r2SCAN+SOC gives IrAl₃ [P6₃/mmc] a calculated energy band gap of 0.00 eV. WC predicts that TiMoCu2 [P-6m2] (on the lattice of TiTaCu2) has a D(E) averaged from about 0.2 eV below to about 0.2 eV above E_F of 1.089 states/eV per atom. r2SCAN gives tetragonal calcium dicarbide (+1.5% uniaxial strain along [110], other dimensions held) an elastic strain energy of 1.089 meV atom⁻¹ and a uniaxial stress (tension positive) of 1.558 GPa. Experimentally, unstrained Li (Im-3m) has a volume of 21.61 Å³/atom (293 K, diffraction). r2SCAN predicts that Li [Im-3m] (-2.25% biaxial strain in the (111) plane) has a V/N of 20.3 Å³/atom. LDA gives dizirconium silicide [I4/mcm] a D(E) averaged from about 0.2 eV below to about 0.2 eV above E_F of 0.511 states/eV per atom. HSE06@PBE gives 2H-LiNbS₂ a calculated energy band gap of 1.07 eV. Experimentally, CdGa2S4 (phase not stated) at ambient pressure has a Debye temperature of 373 K (80 K, calorimetric, effective value from heat capacity at the stated temperature). PBEsol gives defect chalcopyrite CdGa2S4 [I-4] (at 1.5 GPa) a θ_D from elastic constants of 283.8 K. PBE predicts that GaAlN2 [R3m] (+1.6% biaxial strain in the (0001) plane, other dimensions held) has an electron effective mass of 0.21 m₀. PBEsol gives W₂MoC₃ [P-6m2] a formation enthalpy of -0.24 eV atom⁻¹. r2SCAN gives Nb2CS MAX phase [P63/mmc] a D(E) averaged from about 0.2 eV below to about 0.2 eV above E_F of 0.427 states/eV per atom. PBEsol predicts that IrPtSi₂ [P4/mmm] (on the lattice of IrPtAl2) (remark: without LO-TO splitting) has a maximum zone-center phonon frequency (no LO-TO splitting) of 372 cm^-1. WC gives HfTaC [P3m1] (on the lattice of HfMoC) a D(E) averaged from about 0.2 eV below to about 0.2 eV above E_F of 0.837 states/eV per atom and a mean carrier speed at the Fermi energy of 3.317 10⁵ m/s. r2SCAN predicts that SnSi₃ [P3m1] (-1.6% biaxial strain in the (0001) plane) has a V/N of 22.8 Å³/atom. PBE predicts that L12 PdCu₃ (on the lattice of AuCu3) (remark: doubtful) has a mean carrier speed at the Fermi energy of 6.300 10⁵ m/s. In the lab, TaC (Fm-3m) shows a plasma energy of 7.9 eV (fit to optical phase data). PW91 predicts that rock-salt tantalum(IV) carbide has a D(E) averaged from about 0.4 eV below to about 0.4 eV above E_F of 0.322 states/eV per atom, a directionally averaged bare plasma frequency of 8.110 eV and a direction-averaged ρλ of 7.091 10⁻¹⁶ Ω m². PET-OMat-S (machine-learned potential) predicts that TaRhAl2 [P4/mmm] has an elastic stiffness c44 of 92.02 GPa, a Voigt-Reuss-Hill Poisson ratio ν_VRH of 0.326, an isotropic aggregate V_P of 5.323 km/s, a transverse acoustic velocity v_T in polycrystalline form of 2.705 km/s and a θ_D from elastic constants of 362.9 K. PBEsol+D3(BJ) gives LiBeSb [P4/nmm] (remark: doubtful) an electron effective mass of 0.26 m₀. LDA predicts that InAl2PAs2 [I-4m2] (+1.5% biaxial strain in the (001) plane) has a V/N of 23.4 Å³/atom. When ZnTe (F-43m) is measured, the Debye temperature is 225 K (from low-temperature elastic constants, on a single crystal). When unstrained ZnTe (F-43m) is measured, the longitudinal speed of sound is 3.8 km/s (298 K). PBEsol predicts that ZnTe [F-43m] (+3% uniaxial strain along [111]) has an isotropic aggregate V_P of 3.746 km/s, a transverse acoustic velocity v_T in polycrystalline form of 2.058 km/s and a θ_D from elastic constants of 223.8 K. Experimentally, LaCuO2 (R-3m) has a volume of 18.10 Å³/atom (diffraction). CHGNet 0.3.0 (machine-learned potential) gives delafossite LaCuO2 [R-3m] a V/N of 18.2 Å³/atom. As measured, ZnSe (F-43m) has a bulk modulus of 64 GPa. PBEsol gives ZnSe [Fm-3m] a bulk modulus B_0 of 83 GPa. r2SCAN gives CsN₂ [I4/mmm] (on the lattice of CsO2) a calculated energy band gap of 0.00 eV. HSE06@PBE predicts that Ga₂YN₃ [I-4m2] has a calculated minimum direct band gap of 2.845 eV. PET-OMAD-S (machine-learned potential) predicts that Na₂LiRh₃O₆ [C2/m] has a V/N of 10.3 Å³/atom.